Computed values

tetragonal FePb2 (space group #136) was studied in PBEsol, where its volume equals 23.6 Å³/atom.
In experiments on KAu5 (P6/mmm), the volume is 20.75 Å³/atom (diffraction). hexagonal KAu5 (space group #191) was studied in PET-OMat-S (machine-learned potential), where its volume equals 22.2 Å³/atom.
Within MACE-MPA-0 (machine-learned potential), In3As2Sb (space group P3m1) is found to have a volume of 31.9 Å³/atom.
Experimentally, CdS (F-43m) has a volume of 24.81 Å³/atom (diffraction). zinc-blende CdS (space group F-43m) was studied in PBE+D3(BJ), where its volume equals 25.1 Å³/atom.
In experiments on MgLu (Pm-3m), the volume is 25.33 Å³/atom (diffraction). Within PBEsol, B2 MgLu is found to have a volume of 25.0 Å³/atom.
Within MACE-MPA-0+D3(BJ) (machine-learned potential), InB2P3 (space group R3) is found to have a volume of 15.4 Å³/atom.
Within CHGNet 0.3.0 (machine-learned potential), trigonal InAl3P4 (space group #156) (+1% isotropic strain within the (11-20) plane) is found to have a volume of 22.0 Å³/atom.
Re2SSe2Te (space group P3m1) was studied in PBE+D3(BJ), where its volume equals 19.9 Å³/atom.
Within PBEsol, rhombohedral GeHfCSn (space group #160) (pressure: 3 GPa) is found to have a volume of 19.9 Å³/atom.
trigonal CuZnO2 (space group #156) was studied in PBEsol, where its volume equals 11.5 Å³/atom.
trigonal MgCd2ZnO4 (space group #156) was studied in PBEsol, where its volume equals 14.0 Å³/atom.
Zr2AlN MAX phase was studied in PET-OMat-S (machine-learned potential), where its volume equals 16.6 Å³/atom.